| compound | symmetry | system | functional | remark | result | experiment |
|---|---|---|---|---|---|---|
| ordered HfSe₁.₅Te₀.₅ | P3m1, trigonal | - | PBE+D3(BJ) | - | E_f -1.04 eV atom⁻¹ | - |
| fluorite-type CoSi2 | Fm-3m | -1.5% uniaxial strain along [110] | MACE-MPA-0 (machine-learned potential) | - | volume per atom 12.9 Å3/atom | unstrained CoSi2 (Fm-3m): volume 12.87 Å³/atom (diffraction) |
| PtNiS₂ | Pmmm, orthorhombic | - | PBEsol | - | density of states within about 0.2 eV of the Fermi energy 0.185 states/eV per atom | - |
| CoPdSi₄ | I4₁/amd, tetragonal | - | PW91 | doubtful: it includes the strain energy of another functional's geometry | E_f -0.31 eV atom⁻¹ | - |